DFT results

Crystal; Symmetry; measured; Method; Calculated bandgap [eV]
Ca2YCu2Si2S; R-3m; -; DFT (r2SCAN); 0.00
LiGeAsO5; P-1; -; DFT (r2SCAN); 3.94
molybdenum difluoride dioxide (MoO2F2); Fmm2, #42; -; hybrid DFT (HSE06); 4.38
rhombohedral lanthanum gallate; -; LaGaO3 (Pnma): band gap = 4.4 eV; r²SCANh; 5.44
MgHgZn2S4; I-42m, #121; -; hybrid DFT (HSE06); 2.69
MgAs2Te4; R-3m, #166; -; hybrid DFT (HSE06); 0.81
(OF2)(CF4); Imm2; -; HSE06+D3; 6.55
Ca2PbO4; P-62m; Ca2PbO4 (orthorhombic, Pbam): band gap = 2.94 eV (powder); hybrid DFT (HSE06); 2.90